Simulation summary

We ran revTPSS on Y$_{5}$Pb$_{3}$ [P6$_{3}$/mcm] and found that its lattice constant a is 9.003 Å and its lattice constant c is 6.581 Å.
Experiment gives SmRh2 (Fd-3m) a formation enthalpy of -197 kJ/mol, or -0.679 eV per atom (by direct synthesis calorimetry). When C15 SmRh$_{2}$ (structure from r2SCAN relaxation) is calculated with RPA, the energy of formation is -0.71 eV per atom.
In experiments on RuGa2 (Fddd), the band gap is 0.42 eV. We ran revTPSS on RuGa$_{2}$ [Fddd] and found that its calculated band gap is 0.14 eV.
Experimentally, MgCr2O4 (Fd-3m) has a volume of 10.32 Å³/atom (293 K, diffraction). When magnesium chromite [Cmcm] is calculated with r²SCAN, the volume is 9.3 Å³ per atom.
In experiments on Cs2CdGe3S8 (P212121), the band gap is 3.38 eV (orthorhombic). When Cs$_{2}$CdGe$_{3}$S$_{8}$ [P2$_{1}$2$_{1}$2$_{1}$] (at the r2SCAN+rVV10 geometry) is calculated with G₀W₀@HSE06, the calculated least direct gap is 4.31 eV.
When alpha-calcium tetraborate is calculated with BEEF-vdW, the lattice constant a is 7.941 Å, the lattice constant b is 9.957 Å, the lattice constant c is 14.596 Å and the cell angle β is 120.85 degrees.
We ran HSEsol on chromium monoboride [Cmcm] and found that its spin moment of Cr is 1.15 μB.
Experiment gives TaCl5 (C2/m) a formation enthalpy of -859 kJ/mol (monoclinic, 298 K). When TaCl5 [C2/m] is calculated with HSE06, the energy of formation is -1.45 eV per atom.
When LiH (Fm-3m) is measured, the bulk modulus is 33.7 GPa. When rock-salt lithium hydride is calculated with PBE+D3, the bulk modulus is 41 GPa.
When SbSBr [Pnma] is calculated with SCAN, the energy of formation is -0.45 eV per atom.
When LaCoGe$_{3}$ [I4mm] is calculated with HSE06+D3, the Debye temperature is 391 K.
When CuSCN (Pbca) is measured, a = 6.662, b = 10.994, c = 7.224 Å (diffraction, on the paper's own axes). When orthorhombic alpha-copper thiocyanate is calculated with B3LYP, the lattice constant a is 6.914 Å, the lattice constant b is 11.099 Å and the lattice constant c is 7.494 Å.
As measured, CePt (Cmcm) has a volume of 23.78 Å³/atom (diffraction). When CePt [Cmcm] is calculated with LAK, the volume is 26.1 Å³ per atom.
When YCrO4 (I41/amd) is measured, the volume is 13.17 Å³/atom (diffraction). When zircon-type yttrium chromate(V) is calculated with rev-vdW-DF2, the volume is 13.2 Å³ per atom.
In the lab, MnO (Fm-3m) shows a zone-centre LO phonon of 570 cm⁻¹ (reflectance). When rock-salt MnO [Fm-3m] is calculated with r2SCAN+U (remark: with HSE06's ε∞), the highest phonon at Γ with LO-TO splitting is 543 cm⁻¹ and the LO phonon at Γ is 543 cm⁻¹.
As measured, Li2GeO3 (Cmc21) has an optical gap of 6.0 eV. When lithium metagermanate [Cmc2$_{1}$] (structure from r2SCAN relaxation) is calculated with G₀W₀@r2SCAN, the calculated band gap is 7.09 eV.
Measurements on SrMoO4 (I41/a) find a longitudinal speed of sound of 5.079 km/s (Hill average from single-crystal elastic constants, ultrasonic pulse), a transverse speed of sound of 2.83 km/s (298 K, Hill average from single-crystal elastic constants, ultrasonic pulse) and a Debye temperature of 252 K (scheelite, from elastic constants). When scheelite-type SrMoO4 [I41/a] is calculated with RPBE, the longitudinal speed of sound is 4.50 km/s, the transverse speed of sound is 2.44 km/s and the Debye temperature is 320 K.
Measurements on BaSnO3 (Pm-3m) find a longitudinal speed of sound of 6.37 km/s (at 95% of full density, at room temperature, by ultrasonic pulse-echo, on a polycrystal), a transverse speed of sound of 3333 m/s, or 3.333 km/s (cubic, single crystal, 298 K) and a Debye temperature of 497 K (cubic, single crystal, calorimetric). We ran optB88-vdW on cubic barium tin oxide and found that its longitudinal speed of sound is 6.17 km/s, its transverse speed of sound is 3.66 km/s and its Debye temperature is 496 K.
As measured, TiC (Fm-3m) has a bulk modulus of 242 GPa (cubic, polycrystal, 293 K). We ran revTPSS on rock-salt TiC [Fm-3m] and found that its bulk modulus is 259 GPa.
Experimentally, Ba2YCu3O7 (Pmmm) has a formation enthalpy of -2.12 eV/atom (solution calorimetry). We ran r2SCANh on orthorhombic Y-123 and found that its energy of formation is -2.05 eV per atom.
Experimentally, LiYF4 (I41/a) has a shear modulus of 35 GPa (Voigt average of ultrasonic elastic constants), a Young's modulus of 75 GPa, a Poisson's ratio of 0.33 (laser rod material), a C11 of 121 GPa (single crystal), a C12 of 60.9 GPa (single crystal) and a C13 of 52.6 GPa (tetragonal, single crystal, 298 K). We ran vdW-DF2 on lithium yttrium fluoride [I4$_{1}$/a] and found that its isotropic shear modulus is 33.7 GPa, its isotropic Young's modulus is 88.6 GPa, its isotropic Poisson's ratio is 0.313, its elastic constant C11 is 118 GPa, its elastic constant C12 is 50.0 GPa and its elastic constant C13 is 58.0 GPa.
As measured, ThO2 (Fm-3m) has a cohesive energy of 8.022 eV per atom (heats of formation). We ran r²SCAN on fluorite thorium oxide and found that its cohesive energy is 8.07 eV per atom.
Experimentally, LiZnN (F-43m) has a formation enthalpy of -137 kJ/mol (powder, high-temperature oxide melt drop solution calorimetry). We ran optB86b-vdW on half-Heusler lithium zinc nitride and found that its energy of formation is -0.38 eV per atom.
Measurements on OsSb2 (Pnnm) find a band gap of 0.2 eV. We ran PBE0 on marcasite-type osmium diantimonide (structure from r2SCAN relaxation) and found that its calculated band gap is 1.46 eV.
When scheelite-type barium molybdate [I4$_{1}$/a] is calculated with PBEsol, harmonic, on the crystal relaxed again in that, the highest phonon at Γ with LO-TO splitting is 899 cm⁻¹.
When LuCd$_{4}$O(BO$_{3}$)$_{3}$ [Cm] is calculated with rVV10, the lattice constant a is 8.013 Å, the lattice constant b is 15.913 Å, the lattice constant c is 3.487 Å and the cell angle β is 99.70 degrees.
We ran rVV10 on Cr$_{3}$Ir [Pm$\bar{3}$n] and found that its energy of formation is -0.04 eV per atom.
In the lab, ZnBr2 (I41/acd) shows a volume of 29.42 Å³/atom (diffraction). We ran r2SCAN+D4 on zinc dibromide [I4$_{1}$/acd] and found that its volume is 29.4 Å³ per atom.
In the lab, CoBr2 (P-3m1) shows a band gap of 3.0 eV (film, 1 layer, scanning tunnelling spectroscopy). When CoBr2 [P-3m1] (on the r2SCAN+U+rVV10 structure) is calculated with HISS, the calculated least direct gap is 4.47 eV.
We ran PBE on cubic BZO [Pm$\bar{3}$m] (remark: the highest polar mode's) and found that its TO phonon at Γ is 471 cm⁻¹.
In the lab, TiNi (Pm-3m) shows a = 3.015 Å (B2, 298 K). When B2 nickel titanium [Pm$\bar{3}$m] is calculated with r2SCAN+rVV10, the lattice constant a is 2.980 Å.
When phosphoric acid [P2$_{1}$/c] is calculated with r2SCAN+rVV10, the calculated least direct gap is 6.66 eV.